Calculated properties

PW91 gives ZrSn₃Si₄S₂O₁₄ (space group Pm) a theoretical band gap of 1.36 eV. DFT-HSE06 gives the (0001) surface plane of beta-Si₃N₄ (space group P6₃/m) (film 4.4 angstroms in thickness) a theoretical band gap of 2.51 eV. Measurements on bulk Si3N4 (amorphous) find a band gap of 5.0 eV (298 K). HSE06@PBE predicts that a 2D sheet of ordered WSe₁.₅Te₀.₅ (space group C2/m) (1-layer) has a theoretical band gap of 1.97 eV. DFT-PBEsol gives ordered HfSi₀.₂₅Ge₀.₇₅O₄ (space group P4̄3m) a theoretical band gap of 4.79 eV. DFT-PBEsol predicts that Bi₂O₂S (space group I4/mmm) has a theoretical band gap of 0.75 eV. DFT-r2SCAN predicts that the (112̄0) surface plane of MgS₂ (space group R3̄m) (film 3.9 angstroms in thickness) has a theoretical band gap of 2.12 eV. DFT-PBE gives the (001) surface plane of GeSi₂ (space group C2/c) (hydrogen-terminated film, 12.9 Å thick) a theoretical band gap of 0.71 eV. HSE06@PBE predicts that the (100) surface plane of TlGaSe₂ (space group I4/mcm) (film 3.9 angstroms in thickness) has a theoretical band gap of 1.54 eV. Experimentally, bulk TlGaSe2 (C2/c) has a band gap of 1.93 eV (indirect). HSE06@PBE gives a (001)-oriented film of LiI (ca. 15 Å thick, outermost lithium exchanged for silver) a theoretical band gap of 1.91 eV. HSE03 gives SrMgSnZrO₆ (space group I4̄) a theoretical band gap of 4.66 eV. DFT-PBEsol predicts that TlGaPAs (space group P3m1) has a theoretical band gap of 0.00 eV. HSE06@PBE gives α-SnS (space group Pnma) a theoretical band gap of 1.30 eV. Measurements on SnS (Pnma) find a band gap of 1.08 eV (orthorhombic, single crystal, 300 K, indirect, optical absorption). rev-vdW-DF2 predicts that a (100) film of GaSb (about 11 Å thick, with As for the outermost Sb) has a theoretical band gap of 0.00 eV. DFT (LDA) gives CuAgCl₂ (space group P4̄m2) a theoretical band gap of 0.18 eV. DFT-PBEsol gives the (0001) surface of Li3Bi (space group P63/mmc) (8.5 Å film) a theoretical band gap of 0.92 eV. Experimentally, bulk Li3Bi (Fm-3m) has a band gap of 0.7 eV (thermal gap). DFT-PBE predicts that the (112̄0) surface plane of CoFe (space group P6̄m2) (film 8.6 angstroms in thickness) (remark: doubtful) has a theoretical band gap of 0.00 eV. Experiment gives bulk CoFe (phase not stated) a band gap of 0 eV (metallic, no gap). DFT-r2SCAN gives spinel Y2MgS4 (space group Fd-3m) a theoretical band gap of 2.28 eV. Experimentally, Y2MgS4 (phase not stated) has a band gap of 2.38 eV (monoclinic). rSCAN gives the (112̄0) surface plane of AlB₂P₂Sb (space group P3m1) (film 5.4 angstroms in thickness) a theoretical band gap of 0.00 eV. HSE06@PBE gives beta-Y2Si2O7 (space group C2/m) a theoretical band gap of 6.58 eV. DFT-r2SCAN predicts that the (100) surface plane of InGa₂P₂Sb (space group I4̄m2) (film 8.2 angstroms in thickness) has a theoretical band gap of 0.92 eV. PBE+D3(BJ) predicts that a 2D sheet of TiSn₂Se₆ (space group C2/m) (1-layer) has a theoretical band gap of 0.00 eV. HSE03 gives ordered K₀.₅Na₀.₂₅Li₀.₂₅TaO₃ (space group Amm2) a theoretical band gap of 3.41 eV. revPBE predicts that the (010) surface plane of VSi (space group Amm2) (film 10.5 angstroms in thickness) has a theoretical band gap of 0.00 eV. HSE03 gives the (101) surface plane of TlSe (space group I4/mcm) (film 10.3 angstroms in thickness) (remark: doubtful: the cells may differ in a second way, such as a distortion that only some of them made, so their differences needn't come from the stated change) a theoretical band gap of 0.95 eV. In experiments on bulk TlSe (I4/mcm), the band gap is 0.74 eV (298 K). PBE0 predicts that In2GaPSb2 (space group I-4m2) has a theoretical band gap of 1.04 eV. HSE06@PBE predicts that the (112̄0) surface plane of Ga₂O₃ (space group R3̄) (film 7.6 angstroms in thickness) has a theoretical band gap of 3.58 eV. In the lab, bulk Ga2O3 (beta (monoclinic), C2/m) shows a band gap of 4.7 eV (XPS O 1s energy loss). DFT-PBEsol gives a (100)-oriented film of CaSi (ca. 11 Å thick, outermost calcium exchanged for barium) a theoretical band gap of 0.00 eV. HSE06@PBE predicts that Al2SiO5 (space group Cmcm) has a theoretical band gap of 7.54 eV. As measured, Al2SiO5 (Pnma) has a band gap of 9.1 eV (single crystal, XPS valence edge plus core-level electron energy loss onset). DFT-PBEsol predicts that the (010) surface plane of brannerite-type CdV₂O₆ (space group C2/m) (film 7.1 angstroms in thickness) has a theoretical band gap of 2.25 eV. HSE06@PBE predicts that ordered InSe₀.₅S₀.₅ (space group Pmn2₁) has a theoretical band gap of 1.19 eV. DFT-PBEsol gives the (112̄0) surface plane of ordered Hg₀.₅Zn₀.₅S (space group R3m) (film 4.0 angstroms in thickness) a theoretical band gap of 1.88 eV. DFT-PBEsol predicts that the (110) surface plane of L10 NiPd (film 5.7 angstroms in thickness) has a theoretical band gap of 0.00 eV.